Formula; Symmetry; System; Theory; V/N [A^3/atom]; measured
Sc2AlN3; C2/m; C2/m order with 39% unlike pairs; GGA-PBEsol; 10.3; -
ThFe2; Fd-3m; at 12 GPa; r²SCAN; 15.8; ThFe2 (I4/mmm) at ambient pressure: volume 26.69 Å³/atom (diffraction)
elemental selenium (Se); No. 12; -; PBE+D3(BJ); 22.1; Se (P21/c): volume 29.25 Å³/atom (150 K, diffraction)
PbHgSSe; No. 25; under 6 GPa; PBE+D3; 23.1; -
ordered EuSe0.5Te0.5; No. 166; biaxially strained by -1.6% in the (0001) plane; GGA-PBE; 30.7; -
strontium nitride iodide (Sr2NI); No. 166; -; PBE+D3(BJ); 26.6; volume 26.83 Å³/atom (diffraction)
cubic antiperovskite Na3OCl; -; biaxially strained by +2% in the (001) plane; MACE-MPA-0+D3(BJ) (machine-learned potential); 18.8; unstrained Na3OCl (Pm-3m): volume 18.18 Å³/atom (diffraction)
LuRu3C; No. 221; biaxially strained by +1.2% in the (110) plane; GGA-PBEsol; 13.8; -